Simulation summary

- MgYSn2 (space group P4/mmm, No. 123), [001]–[110] shear strain: +2.25%: HSE06 theoretical band gap 0.00 eV
- LaTiO (space group P4/nmm, No. 129): HSE06 theoretical band gap 0.00 eV
- Sn3Si6C (space group Imm2, No. 44), pressure: 1 GPa: HSE03 theoretical band gap 0.00 eV
- Rb2HgO2 (space group I4/mmm, No. 139), -3% (110) biaxial strain: PBEsol (remark: doubtful) theoretical band gap 2.15 eV
- In3Al2PAs4 (space group R3m, No. 160): HSE06 theoretical band gap 1.22 eV
- KP3 (space group I4/mcm, No. 140): PBEsol theoretical band gap 0.83 eV
- PtS2 (space group R-3m, No. 166), -2.4% (0001) biaxial strain: TM theoretical band gap 0.82 eV [experimental value: unstrained PtS2 (P-3m1): band gap 0.95 eV (layer-type structure)]
- Cs2KMoBrF5 (space group I4mm, No. 107), -1.5% (001) biaxial strain: LDA theoretical band gap 1.10 eV
- LaMn2AlGaSi (space group P4mm, No. 99): MS-PBEl (remark: doubtful: it relaxed to a cell whose proportions differ from the given one's by over 8%) theoretical band gap 0.00 eV
- Cd3HgS2Se2 (space group R3m, No. 160), [0001]–[11-20] shear strain: +1.12%: DD-r2SCANH theoretical band gap 1.20 eV
- KVOBr3Cl (space group P1, No. 1), +1.5% biaxial (001) strain at constant perpendicular cell length: HSE06 theoretical band gap 2.02 eV
- Nb6IrPd (space group I4/mmm, No. 139): rVV10 theoretical band gap 0.00 eV
- PbHfO3 (space group R3m, No. 160), pressure: 5 GPa: SCAN theoretical band gap 3.31 eV [experimental value: PbHfO3 (perovskite, Pbam) at ambient pressure: band gap 3.4 eV (optical measurement)]
- low cristobalite (SiO2), +2% biaxial (100) strain at constant perpendicular cell length: HSE06 theoretical band gap 7.33 eV [experimental value: unstrained SiO2 (phase not stated): band gap 9.0 eV (300 K)]
- MgLa2Y (space group P4mm, No. 99), +0.8% (001) biaxial strain: LDA theoretical band gap 0.00 eV
- Ga2Al2BAs5 (space group R3m, No. 160), +0.5% (10-10) biaxial strain: HSE06 theoretical band gap 0.80 eV
- BaAl2O4 (space group C2, No. 5), uniaxially strained by -2.4% along [001]: r2SCAN theoretical band gap 4.58 eV [experimental value: BaAl2O4 (P63): optical gap 6.5 eV (roughly, at 10 K, by ultraviolet excitation spectroscopy, on a powder)]
- CoTeI (space group Pmmn, No. 59), pressure: 3 GPa: PBEsol+DMFT theoretical band gap 0.00 eV
- LaGeS (space group P4/nmm, No. 129): r2SCAN+SOC theoretical band gap 0.00 eV
- VFe (space group P21/m, No. 11): r2SCAN (remark: not the ground state; doubtful) theoretical band gap 0.00 eV
- MoZrSnSe6 (space group R3): PBEsol+DMFT theoretical band gap 0.00 eV
- Mg3CuAl3Ge2 (space group P-62m): r2SCAN theoretical band gap 0.00 eV
- KLu2FeO6 (space group R-3, No. 148): TASK theoretical band gap 1.57 eV
- Ga5N2As2Sb (space group R3m), +2% biaxial strain in the (0001) plane: PBEsol theoretical band gap 0.00 eV
- Sr2OBr2 (space group Ibam): DSH theoretical band gap 6.47 eV
- BaPbLu4O8 (space group Amm2, No. 38): DD-PBE0+SOC theoretical band gap 4.48 eV
- HfTi2C (space group Cmmm, No. 65): HSE06 theoretical band gap 0.00 eV
- SnGe5Se5Te (space group P3m1, No. 156): PBEsol theoretical band gap 0.26 eV
- BaZrSb2O8 (space group P-3m1), on the lattice of BaZrP2O8: PBEsol0 theoretical band gap 5.38 eV
- tetragonal HfO2: HSE06 theoretical band gap 6.38 eV [experimental value: HfO2 (phase not stated): band gap 5.6 eV]
- AlBN2 (space group Pmc21): LDA theoretical band gap 4.09 eV
- Hg2Zn3S3Te2 (space group Cm, No. 8): HSE06 theoretical band gap 0.86 eV